Calculations on orthorhombic InBe2Si2N5 [Pna21, No. 33] with DFT-r2SCAN yield a volume of 9.6 Å³/atom. Calculations on orthorhombic Mo2Te3 [Cmcm, No. 63] with r2SCAN+rVV10 yield a volume of 25.4 Å³/atom. With DFT-r2SCAN, we obtain for tetragonal ordered Zr0.5Ti0.5CuAl [I-42d, No. 122] a volume of 17.1 Å³/atom. With DFT-r2SCAN, we obtain for monoclinic Ga2Nb3LaB4 [C2/m, No. 12] a volume of 14.8 Å³/atom. With r2SCAN+rVV10, we obtain for WSb2Se5 [P1] a volume of 27.3 Å³/atom. Calculations on monoclinic Cu2Bi2O5 [C2/m, No. 12] with r2SCAN+rVV10 yield a volume of 13.2 Å³/atom. Calculations on La12Co6Sn [Im-3] with DFT-r2SCAN yield a volume of 27.9 Å³/atom. With r2SCAN+rVV10, we obtain for monoclinic ZrYAsS5 [P21/c, No. 14] a volume of 21.3 Å³/atom. Calculations on FeBe2 [Fd-3m] with DFT-r2SCAN yield a volume of 8.7 Å³/atom. In the lab, FeBe2 (P63/mmc) shows a volume of 8.84 Å³/atom (diffraction). Calculations on BaSrZr2O6 [I-42m] with DFT-r2SCAN yield a volume of 14.4 Å³/atom. Calculations on orthorhombic Ga2Mg3O6 [Pmma, No. 51] (NM calculation) with DFT-r2SCAN yield a volume of 9.9 Å³/atom. Calculations on SbI3F6 [C2] with optB86b-vdW yield a volume of 25.2 Å³/atom. With DFT-r2SCAN, we obtain for triclinic Ti2CaC14S4 [P-1, No. 2] a volume of 13.3 Å³/atom. Calculations on rhombohedral Sn3Zn3P4 [R3m, No. 160] with r2SCAN+rVV10 yield a volume of 20.9 Å³/atom. With r2SCAN+rVV10, we obtain for trigonal Co3MnV2 [P-3m1, No. 164] a volume of 11.8 Å³/atom. With r2SCAN+rVV10, we obtain for monoclinic WBi2Te5 [P21/m, No. 11] a volume of 32.5 Å³/atom.